* BiLi2Na (Fm-3m): DFT (r2SCAN) formation energy per atom -0.60 eV atom⁻¹
* Os2Ce (Fd-3m), (311) surface: DFT (r2SCAN) surface energy σ 2.11 J/m²
* Ag2Gd (I4/mmm): DFT (r2SCAN) average volume per atom 21.7 Å^3/atom [experiment: volume 21.84 Å³/atom (diffraction)]
* AlLiSi2N4 (Cmc2_1): DFT-PBE formation energy per atom -1.13 eV atom⁻¹
* HgGd2Se4 (I-42d): DFT (r2SCAN) average volume per atom 28.8 Å^3/atom
* Si3TeO8 (C2): DFT (r2SCAN) magnetization M 0.00 μB per atom
* Co2Ni4K3Te6 (Immm): DFT (r2SCAN) average volume per atom 24.3 Å^3/atom
* Fe3Li5O8 (C2): hybrid DFT (HSE06) Eg^HSE06 1.39 eV